{"compound": "CoCdO3", "space_group": "C2/c, monoclinic", "method": "DFT (PBE)", "length of lattice vector a [Å]": 10.06, "unit-cell parameter b [Å]": 9.077, "c-axis length [Å]": 5.066, "volumetric mass density [g/cm^3]": 6.315, "mean nearest-neighbour (NN) spacing [Å]": 1.908, "lattice parameter β (conventional cell) [degrees]": 93.83}
{"compound": "WMoC2", "space_group": "P6_3/mmc, hexagonal", "method": "DFT (PBEsol)", "length of lattice vector a [Å]": 2.896, "c-axis length [Å]": 11.34, "volumetric mass density [g/cm^3]": 12.24, "mean nearest-neighbour (NN) spacing [Å]": 2.186, "minimum first-shell distance around W [Å]": 2.206, "first-shell W bond distance (max.) [Å]": 2.206, "experiment": "a = 2.907, c = 11.372 Å (hexagonal P6_3/mmc, ceramic, X-ray diffraction)"}
{"compound": "forsterite (Mg2SiO4)", "space_group": "Pnma", "system": "at 3 GPa", "method": "DFT (PBEsol)", "length of lattice vector a [Å]": 10.09, "unit-cell parameter b [Å]": 5.933, "c-axis length [Å]": 4.739, "volumetric mass density [g/cm^3]": 3.293, "mean nearest-neighbour (NN) spacing [Å]": 1.755, "minimum first-shell distance around Mg [Å]": 2.026, "experiment": "Mg2SiO4 (Pnma): a = 10.187, b = 5.977, c = 4.75 Å (298 K, diffraction, on the paper's own axes); Mg2SiO4 (forsterite, Pnma) at ambient pressure: density 3.22 g/cm³ (theoretical density)"}
{"compound": "Hg2ZnTe3", "space_group": "C2, monoclinic", "system": "+1% uniaxial deformation along [100]", "method": "DFT (PBE)", "length of lattice vector a [Å]": 7.593, "unit-cell parameter b [Å]": 4.877, "c-axis length [Å]": 10.33, "volumetric mass density [g/cm^3]": 7.390, "mean nearest-neighbour (NN) spacing [Å]": 2.714, "minimum first-shell distance around Te [Å]": 2.690}
{"compound": "HfV3O8", "space_group": "C2/m, monoclinic", "method": "DFT (PBE)", "length of lattice vector a [Å]": 9.256, "unit-cell parameter b [Å]": 5.945, "c-axis length [Å]": 4.656, "volumetric mass density [g/cm^3]": 5.954, "mean nearest-neighbour (NN) spacing [Å]": 1.942, "lattice parameter β (conventional cell) [degrees]": 90.67}
{"compound": "CuZnCl4", "space_group": "P-4m2, tetragonal", "system": "-1.5% biaxial strain parallel to (001)", "method": "PBE+D3(BJ)", "length of lattice vector a [Å]": 3.585, "c-axis length [Å]": 10.80, "volumetric mass density [g/cm^3]": 3.240, "mean nearest-neighbour (NN) spacing [Å]": 2.261, "minimum first-shell distance around Cu [Å]": 2.243, "first-shell Cu bond distance (max.) [Å]": 2.243}
{"compound": "Fe5Co3Pt2", "space_group": "P4/mmm", "system": "-3% biaxial strain in the (001) plane", "method": "DFT (PBEsol)", "length of lattice vector a [Å]": 2.648, "c-axis length [Å]": 16.71, "volumetric mass density [g/cm^3]": 11.99, "mean nearest-neighbour (NN) spacing [Å]": 2.480, "minimum first-shell distance around Fe [Å]": 2.380, "first-shell Fe bond distance (max.) [Å]": 3.071}
{"compound": "Ba4CaZr5O15", "space_group": "Cmmm", "system": "-2% uniaxial strain along [001]", "method": "DFT (PBE)", "length of lattice vector a [Å]": 5.985, "unit-cell parameter b [Å]": 29.85, "c-axis length [Å]": 4.125, "volumetric mass density [g/cm^3]": 5.793, "mean nearest-neighbour (NN) spacing [Å]": 2.256, "minimum first-shell distance around Ba [Å]": 2.949}